At the SevenNet-l3i5 (machine-learned potential) level, Na2SrSiO4 in I-42m shows an elastic stiffness coefficient c44 of 26.20 GPa, a ν_H of 0.339, a longitudinal wave velocity of the polycrystalline aggregate of 5.396 km/s, a transverse elastic wave velocity in the polycrystal of 2.663 km/s and a Debye temperature derived from elastic moduli of 373.5 K.
According to WC, Ba2LiO6Ru in Fm-3m has a N(E) within ~0.2 eV of E_F of 0.547 states/eV per atom.
At the DFT (LDA) level, Sr2Zn3 in Immm shows an enthalpy of formation of -0.18 eV atom⁻¹.
At the DFT-r2SCAN level, Co5As in Cmmm (remark: doubtful: it relaxed to a cell whose proportions differ from the given one's by over 8%) shows a longitudinal wave velocity of the polycrystalline aggregate of 4.761 km/s, a transverse elastic wave velocity in the polycrystal of 2.480 km/s and a Debye temperature derived from elastic moduli of 366.5 K.
At the r2SCANh level, ordered Sn0.4Si0.3Ge0.3 in Cm shows a mean atomic volume of 26.1 A^3/atom.
According to r2SCAN+D3(BJ), ordered W0.75Mo0.25STe in P3m1 has a mean atomic volume of 21.4 A^3/atom.
In experiments on PW (Pnma), the volume is 14.39 Å³/atom (diffraction). According to DFT-r2SCAN, PW in I41md has a mean atomic volume of 14.5 A^3/atom.
According to B1WC, β-Al2TiO5 in Cmcm (-2.4% uniaxial strain along [010]) has a computed min. direct gap of 4.804 eV.
At the r2SCAN+rVV10 level, Br2Sn in C2/m (P = 2 GPa) shows a mean atomic volume of 29.0 A^3/atom.
According to DFT-r2SCAN, ordered Ge0.4375Si0.5625 in R3m has a lowest q = 0 optical phonon frequency ν_opt (minus sign if imaginary) of 41.58 cm⁻¹, a κ_l,avg (300 K) of 42.86 W/mK, a phonon thermal conductivity perpendicular to the c-axis at 300 K of 51.12 W/mK, a κ_L,c(300 K) of 26.33 W/mK and a mean phonon thermal conductivity κ_ph at 300 K, excluding phonon-isotope scattering of 48.81 W/mK.
At the DD-RSH-CAM level, ordered Mg0.5Hg0.5O in R-3m shows a computed E_g of 4.36 eV.
At the optB88-vdW level, Cd3Se2Sn2Te3 in R3m (in the Sn2Ge3Se2Te3 lattice) shows a N(E) within ~0.2 eV of E_F of 0.194 states/eV per atom.
At the DFT-r2SCAN level, LaYPtPd in Amm2 shows a N(E) within ~0.2 eV of E_F of 0.666 states/eV per atom, a ⟨v_F⟩ of 4.757 10⁵ m/s, a directionally averaged bare plasma frequency of 4.441 eV and an orientationally averaged ρλ figure of merit of 13.80 10⁻¹⁶ Ω m².
According to HSE06+D3(BJ), S5SeSn2Zr in P3m1 (remark: without LO-TO splitting) has a highest-frequency Γ mode without LO–TO splitting of 370 cm⁻¹.
Measurements on Ba2MgMoO6 (Fm-3m) find a highest zone-centre phonon of 779 cm⁻¹ (powder, Raman). According to DFT-PBEsol, double perovskite Ba2MgMoO6 (remark: without LO-TO splitting) has a highest-frequency Γ mode without LO–TO splitting of 776 cm⁻¹.
At the PET-OMAD-S (machine-learned potential) level, Al2As2GaN in Imm2 shows a lowest q = 0 optical phonon frequency ν_opt (minus sign if imaginary) of 90.42 cm⁻¹.
According to DFT-HSE06, CaSn2Te3 in Immm (in the CaPb2Te3 lattice) has a computed min. direct gap of 1.024 eV.
At the SevenNet-0 (machine-learned potential) level, I4Na2Se in I4/mmm shows an enthalpy of formation of -0.81 eV atom⁻¹.
At the PET-OMat-S+D3(BJ) (machine-learned potential) level, ordered Mg0.25Hg0.25Zn0.5Te in I-42m shows a lowest q = 0 optical phonon frequency ν_opt (minus sign if imaginary) of 33.95 cm⁻¹, a κ_l,avg (300 K) of 2.331 W/mK, a phonon thermal conductivity perpendicular to the c-axis at 300 K of 2.529 W/mK, a κ_L,c(300 K) of 1.935 W/mK and a mean phonon thermal conductivity κ_ph at 300 K, excluding phonon-isotope scattering of 2.359 W/mK.
According to SevenNet-l3i5+D3(BJ) (machine-learned potential), InSiTe2S in C2 has an enthalpy of formation of -0.37 eV atom⁻¹.
According to HSE12s, NiPSe3 in C2/m (remark: not the ground state) has a magnetic moment per atom of 0.40 μ_B/atom.
At the PET-MAD-S 1.6 (machine-learned potential) level, BeHg2SSe2 in P3m1 shows a mean atomic volume of 24.1 A^3/atom.
At the vdW-DF2 level, AuCLa2Rh in P4/mmm (remark: without LO-TO splitting) shows a highest-frequency Γ mode without LO–TO splitting of 616 cm⁻¹.
According to DFT-r2SCAN, GaRuSr2 in R3m ((0001) in-plane biaxial strain of -0.75%) has a lattice parameter a of 4.240 angstrom, a cell parameter along the c axis of 25.17 angstrom, a density of 4.399 g cm⁻³, an average distance from each atom to its closest neighbor of 2.847 angstrom, a minimum first-shell coordination distance d_min of Ru of 2.448 angstrom and a longest Ru bond length in the first coordination shell of 2.448 angstrom.